Computed values

Compound; Symmetry; System; Theory; Remark; Result; observed
monoclinic TaVO5; No. 6; 12 GPa; PET-OMat-S (machine-learned potential); -; volume per atom 11 Å³/atom; TaVO5 (Pnma) at ambient pressure: volume = 16.19 Å³/atom (diffraction)
monoclinic Mo4STe7; No. 8; -2% (001) biaxial strain; rev-vdW-DF2; -; avg. in-plane stress (+ = tension) -2.189 GPa; -
tetragonal CaOsO2Te; No. 123; -; DFT (PBE); -; "ρ 6.987 g/cm³; mean nearest-neighbour distance 2.320 angstrom; lattice constant a 3.980 angstrom; cell parameter along the c axis 5.850 angstrom; average distance from the Te site to its 6 nearest neighbors 2.851 angstrom"; -
FeZrPTe2; -; nanosheet; DFT (PBEsol); doubtful; work function Φ 4.8 eV; -
pyrite PtP2; -; -; r2SCAN meta-GGA; -; formation energy from the elements -0.8 eV atom⁻¹; -
trigonal HgZn3S4; No. 156; under +1.12% shear between [1-100] and [11-20]; HSE06@PBE; -; computed E_g (direct) 1.714 eV; -
orthorhombic WRuIrCo; No. 47; -; RPBE; -; "density of states within about 0.2 eV of the Fermi energy 0.579 states/eV per atom; mean Fermi velocity ⟨v_F⟩ 4.349 10⁵ m/s"; -
cubic BaSrMgReO6; No. 216; +0.75% [001] uniaxial strain; PW91; -; "density of states within about 0.2 eV of the Fermi energy 0.391 states/eV per atom; spin polarization near E_F 77.75 %; highest spin moment of any atom 0.659 μ_B"; -
rock-salt CdTe; -; -0.5% (001) biaxial strain; DFT (PBEsol); doubtful; N(E_F) 0.489 states/eV per atom; -
orthorhombic Tl2ClI; No. 38; -2.4% (001) biaxial strain; optB88-vdW; -; "E_strained − E_unstrained 7.245 meV per atom; avg. in-plane stress (+ = tension) -1.407 GPa"; -
RbLiSO4; P63; -; DFT (PBE); -; "shear modulus (VRH average) 18.29 GPa; Young's modulus (Voigt–Reuss–Hill average) 46.52 GPa; c11 53.00 GPa; c12 24.27 GPa; c13 21.11 GPa"; -
Na2CaZrO4; P-1; -; DFT (PBEsol); doubtful; directionally averaged hole effective mass (harmonic mean) 1.408 m_e; -
tetragonal Na2SrTa2Te7; No. 139; -; DFT (PBE); -; formation energy from the elements -0.4 eV atom⁻¹; -
trigonal CdZnSSe; No. 156; 4 GPa; MACE-MPA-0+D3(BJ) (machine-learned potential); without LO-TO splitting; highest optical phonon frequency at Γ 302 cm⁻¹; -
tetragonal CdFe2O4; No. 141; -; MACE-MPA-0 (machine-learned potential); doubtful; bulk modulus B_0 148 GPa; -
orthorhombic Cu2SeI2; No. 47; -; r2SCAN+D3(BJ); -; volume per atom 30 Å³/atom; -
hexagonal NbWTe4; No. 187; -; DFT (PBEsol); -; density of states within about 0.2 eV of the Fermi energy 0.590 states/eV per atom; -
monoclinic Li3Ni4SbO8; No. 12; -; r2SCAN meta-GGA; -; highest spin moment of any atom 1.660 μ_B; -
ZnSnO3; R3c; -; TASK; -; computed E_g 2.4 eV; band gap = 3.4 eV
Ni6InAs; P4/mmm; -0.5% biaxial strain in the (001) plane; DFT (PBE); -; volume per atom 12 Å³/atom; -
Hg2SSe; P3m1; -; PET-OMat-S (machine-learned potential); -; "shear modulus (VRH average) 14.71 GPa; Young's modulus (Voigt–Reuss–Hill average) 39.77 GPa; c11 64.26 GPa; c12 37.24 GPa; c13 30.48 GPa; c33 77.15 GPa"; -
trigonal VMo3N4; No. 164; +2% (0001) biaxial strain; r2SCAN meta-GGA; -; volume per atom 10 Å³/atom; -
hexagonal CoNi4Cu5; No. 187; -2.25% biaxial strain parallel to (0001), zero out-of-plane strain; DFT (PBE); doubtful; "density of states within about 0.2 eV of the Fermi energy 1.067 states/eV per atom; E_strained − E_unstrained 16.57 meV per atom; avg. in-plane stress (+ = tension) -11.27 GPa"; -
fluorite IrO2; -; -; rSCAN; doubtful: it includes the strain energy of another functional's geometry; formation energy from the elements -0.5 eV atom⁻¹; IrO2 (P42/mnm): formation enthalpy = -250 kJ/mol